Computed values

RPBE run on zinc-blende AlP, +0.75% (001) biaxial strain finished: lowest optical-branch frequency at the BZ center (negative for an imaginary mode) = 415.4 1/cm, relative permittivity εr (electronic contribution, averaged over directions) = 8.024, n_avg (long-wavelength limit, mean over directions) = 2.833, extraordinary minus ordinary refractive index = -0.014; vs lab value: unstrained AlP (F-43m): electronic permittivity 7.54, refractive index 3.027
DFT-LDA run on 1T-TiTe2 (space group P-3m1), +1% biaxial strain in the (0001) plane finished: lowest optical-branch frequency at the BZ center (negative for an imaginary mode) = 103.7 1/cm